{"compound": "IrNiSi2", "space_group": "Pmn21", "method": "r2SCAN+rVV10", "volume [Å³/atom]": 13.2}
{"compound": "Hf2ZrGeO8", "space_group": "Cmmm", "method": "WC", "calculated smallest direct gap [eV]": 2.302}
{"compound": "α-AlF3", "space_group": "R-3c", "method": "PBE+D3(BJ)", "mean electronic relative permittivity": 1.953, "long-wavelength refractive index (mean over directions)": 1.398, "birefringence (extraordinary less ordinary index)": 0.004, "lab value": "refractive index 1.376"}
{"compound": "Zr2O3S", "space_group": "Pmm2", "system": "+2% biaxial strain in the (001) plane", "method": "PET-OMat-S (machine-learned potential)", "energy relative to the unstrained cell [meV/atom]": 8.483, "mean in-plane stress, positive in tension [GPa]": 3.953}
{"compound": "CsKSe", "space_group": "F-43m", "method": "PET-OMAD-S+D3(BJ) (machine-learned potential)", "energy of formation [eV/atom]": -1.10}
{"compound": "Ga5InSb6", "space_group": "P3m1", "method": "PET-MAD-S 1.6 (machine-learned potential)", "volume [Å³/atom]": 29.9}
{"compound": "Mg2MoB6", "space_group": "P6/mmm", "method": "GGA-PBE", "remark": "doubtful", "density of states within about 0.2 eV of the Fermi level [states/eV per atom]": 0.257}
{"compound": "VNbO4", "space_group": "Cmmm", "system": "+1% biaxial strain in the (001) plane", "method": "PET-OMat-S (machine-learned potential)", "volume [Å³/atom]": 11.8}
{"compound": "K6Mn2O7", "space_group": "P21/c", "method": "PBE+U", "lattice constant a [Å]": 6.617, "lattice constant b [Å]": 9.196, "lattice constant c [Å]": 11.14, "β of the conventional cell [°]": 122.4}
{"compound": "BaCo2CN", "space_group": "Fmmm", "system": "+1.5% biaxial strain in the (001) plane", "method": "MACE-MPA-0 (machine-learned potential)", "volume [Å³/atom]": 17.4}
{"compound": "CoPt3Sn4", "space_group": "R3m", "method": "r²SCAN", "density of states at the Fermi level [states/eV per atom]": 0.473}
{"compound": "RbBiO2", "space_group": "R-3m", "method": "LDA", "calculated band gap [eV]": 0.72}
{"compound": "Mg2SnTiO6", "space_group": "Pmm2", "method": "GGA-PBEsol", "energy of formation [eV/atom]": -2.29}
{"compound": "TlO4Cl", "space_group": "F-43m", "system": "+2.25% biaxial strain in the (110) plane", "method": "LDA", "remark": "doubtful", "hole mass (harmonic mean over directions) [m_e]": 2.259}
{"compound": "ordered Mg0.4Zn0.6O", "space_group": "R3m", "system": "+2.4% biaxial strain in the (0001) plane, other dimensions held", "method": "GGA-PBEsol", "calculated smallest direct gap [eV]": 1.130, "lab value": "Mg0.4Zn0.6O (alloy, wurtzite, P63mc): optical gap 4.35 eV (film, 298 K, direct-gap plot, excitonic edge, barrier layer, optical transmittance)"}
{"compound": "ordered Hf0.25Zr0.75O2", "space_group": "P-4m2", "system": "-1.5% biaxial strain in the (001) plane", "method": "PET-OMAD-S (machine-learned potential)", "volume [Å³/atom]": 10.8}
{"compound": "RuIr", "space_group": "P-6m2", "method": "GGA-PBEsol", "resistivity times mean free path, ρλ (along c) [10⁻¹⁶ Ω m²]": 4.736}
{"compound": "InGa3SeS3", "space_group": "P3m1", "method": "r2SCAN+D3(BJ)", "mean electron mass [m_e]": 0.19}
{"compound": "CuZr", "space_group": "Cm", "system": "-0.75% biaxial strain in the (001) plane", "method": "MACE-MPA-0 (machine-learned potential)", "volume [Å³/atom]": 17.7}
{"compound": "rock-salt ScN", "space_group": "Fm-3m", "system": "-3% biaxial strain in the (001) plane", "method": "r²SCAN", "calculated smallest direct gap [eV]": 1.124, "lab value": "unstrained ScN (rock-salt, Fm-3m): smallest direct gap 2.1 eV"}
{"compound": "InAlO3", "space_group": "Cc", "system": "+1.5% uniaxial strain along [010]", "method": "GGA-PBE", "remark": "doubtful", "hole mass (harmonic mean over directions) [m_e]": 8.820}
{"compound": "TaLiS2", "space_group": "P63/mmc", "method": "PET-MAD-S 1.6 (machine-learned potential)", "remark": "without LO-TO splitting", "top optical phonon [cm-1]": 581}
{"compound": "Ti6VSiC4", "space_group": "P-6m2", "system": "+1% biaxial strain in the (10-10) plane", "method": "SevenNet-l3i5 (machine-learned potential)", "volume [Å³/atom]": 12.4}
{"compound": "α-cristobalite-like CO2", "space_group": "P41212", "system": "-3.6% biaxial strain in the (001) plane", "method": "PET-OMat-S (machine-learned potential)", "volume [Å³/atom]": 7.4, "lab value": "unstrained CO2 (Pa-3): volume 14.82 Å³/atom (150 K, diffraction)"}
{"compound": "Al2NP", "space_group": "P3m1", "system": "+1% biaxial strain in the (0001) plane", "method": "LDA", "volume [Å³/atom]": 14.8}
{"compound": "hafnium dioxide", "space_group": "Pca21", "system": "-2% uniaxial strain along [100]", "method": "GGA-PBEsol", "longest distance from Hf to its first shell of neighbours [Å]": 2.210, "mean transverse strain [%]": 0.548}
{"compound": "Al3P2As", "space_group": "P3m1", "method": "GGA-PBE", "density [g/cm³]": 2.776, "mean distance to the nearest neighbour [Å]": 2.398, "lattice constant a [Å]": 3.945, "lattice constant c [Å]": 9.667, "mean distance from the Al site to its 4 nearest neighbours [Å]": 2.417}
{"compound": "ordered Zr0.25Ti1.75N", "space_group": "Amm2", "method": "GGA-PBE", "energy of formation [eV/atom]": -1.28}
{"compound": "ordered CdS0.375Se0.625", "space_group": "C2/m", "method": "HSE", "calculated band gap [eV]": 0.56}
{"compound": "ilmenite-type MnGeO3", "space_group": "R-3", "system": "-3.6% uniaxial strain along [0001], other dimensions held", "method": "GGA-PBEsol", "net moment [μB/atom]": 0.00}
{"compound": "W2Mo2BP", "space_group": "P21", "system": "+1.5% uniaxial strain along [100], other dimensions held", "method": "r²SCAN", "calculated band gap [eV]": 0.00}
{"compound": "ordered Ba0.5Sr0.5HfO3", "space_group": "Amm2", "method": "LDA", "remark": "doubtful", "hole mass (harmonic mean over directions) [m_e]": 1.196}